## Ca3CuGa3Si2 [P-62m]
DFT-r2SCAN results
spectral reflectance R(λ) at 450 nm: 57 %
spectral reflectance R(λ) at 550 nm: 64 %
spectral reflectance R(λ) at 633 nm: 60 %
spectral reflectance R(λ) at 650 nm: 58 %

## InCu2La8 [C2/m, no. 12]
DFT-r2SCAN results
bulk elastic modulus: 36 GPa

## SnInRh3S2 [R-3m, no. 166]
DFT-r2SCAN results
electron effective mass in the ab plane: 1.2 m_e
electron mass parallel to the c-axis: 0.97 m_e

## Al2Rh3Mn [P-3m1, no. 164]
DFT-r2SCAN results
d ln μ/d ln V of the magnetic moment μ: 0.34
bulk modulus: 202 GPa

## IrRu2ScC [P4/mmm, no. 123]
DFT-r2SCAN results
spectral reflectance R(λ) at 450 nm: 56 %
spectral reflectance R(λ) at 550 nm: 52 %
spectral reflectance R(λ) at 633 nm: 49 %
spectral reflectance R(λ) at 650 nm: 48 %

## ordered K0.5Li0.5I [Cmcm, no. 63]
r2SCAN+rVV10 results
m*_DOS (electrons): 0.34 m_e
N_c at 300 K: 4.9e+18 cm^-3
energy offset of the second conduction band from the first: 0.85 eV
hole mass: 1.2 m_e
valence-band density-of-states effective mass: 1.8 m_e
effective density of states in the valence band at 300 K: 6.1e+19 cm^-3

## FePO4 [Cmcm]
r2SCAN+U results
elastic stiffness C44: 86.6 GPa
elastic stiffness C55: 75.0 GPa
elastic stiffness C66: 67.4 GPa

## KFe4P3O12 [P21/c, no. 14]
r2SCAN+U results
calculated energy gap: 2.74 eV

## scheelite YLiF4
DFT-r2SCAN results
mean atomic volume: 11.9 Å3/atom
experimental value: volume = 11.93 Å³/atom (diffraction)

## CoAsO4 [Imma, no. 74]
r2SCAN+U results
CBM effective mass: 1.30 m_e

## CoZrSc [Cm, no. 8]
DFT-r2SCAN results
Sc 3d orbital occupancy per atom: 1.8
Sc 3d-band center vs. E_F (occupied states): -1.63 eV
Zr 4d orbital occupancy per atom: 3.2
Zr 4d-band center vs. E_F (occupied states): -1.79 eV
Co 3d orbital occupancy per atom: 7.9
Co 3d-band center vs. E_F (occupied states): -2.08 eV

## Pu2PdN2 [I4/mmm, no. 139]
DFT-r2SCAN results
abs(m_spin) on Pu (SOC): 3.94 Bohr magnetons